Calculated properties

We ran HSE06 on monoclinic Hf1 O5 W1 (Cc) and found that its calculated largest gap near EF is 3.530 eV and its calculated electronic gap between occupied and empty levels is 3.530 eV.
We ran HSE06 on the V_O^{0} defect (site 3 of 4) in tetragonal Lu2 O7 Si2 (P4_12_12) (44-site supercell) and found that its calculated largest gap near EF is 5.774 eV and its calculated electronic gap between occupied and empty levels is 5.774 eV. In experiments on undoped Lu2 O7 Si2 (C2/m), the optical gap is 7.15 eV (10 K, exciton peak in synchrotron VUV luminescence excitation).
We ran r²SCAN+rVV10 on the P_As defect in tetragonal Ag1 As2 In3 S2 (P-4m2) (substituted fraction x = 1/8) and found that its calculated largest gap near EF is 0.235 eV and its calculated electronic gap between occupied and empty levels is 0.235 eV.
When a neutral Si-on-Ge antisite in GeSi5 (C2) (48-atom cell) is calculated with HSE06, the calculated largest gap near EF is 1.100 eV and the calculated electronic gap between occupied and empty levels is 1.100 eV.